{"formula": "CsCoCl4", "sg": "P2_1/c, monoclinic", "xc": "r2SCAN+rVV10", "E_form [eV atom⁻¹]": -1.43}
{"formula": "NbMoCl6", "sg": "C2, monoclinic", "xc": "r2SCAN+U+rVV10", "E_form [eV atom⁻¹]": -1.36}
{"formula": "ErTmAu2", "sg": "Fm-3m", "xc": "DFT-PBE", "E_form [eV atom⁻¹]": -0.90}
{"formula": "Ra2FeRuO6", "sg": "R3m, rhombohedral", "xc": "r2SCAN+U", "E_form [eV atom⁻¹]": -2.15}
{"formula": "LiYMn2S4", "sg": "P2/m, monoclinic", "xc": "DFT-r2SCAN", "E_form [eV atom⁻¹]": -1.56}
{"formula": "Sr2CaBr6", "sg": "Pnnm, orthorhombic", "xc": "r2SCAN+rVV10", "E_form [eV atom⁻¹]": -2.35}
{"formula": "EuPt2Cd2", "sg": "I4/mmm, tetragonal", "xc": "DFT-r2SCAN", "E_form [eV atom⁻¹]": -0.68}
{"formula": "Pt3Al", "sg": "Pm-3m, cubic", "xc": "DFT-PBE", "E_form [eV atom⁻¹]": -0.68, "expt.": "Pt3Al (P4/mbm): formation enthalpy = -280 kJ/mol, or -0.7255 eV/atom (quoted from the de Boer 1988 and Pretorius 1991 compilations)"}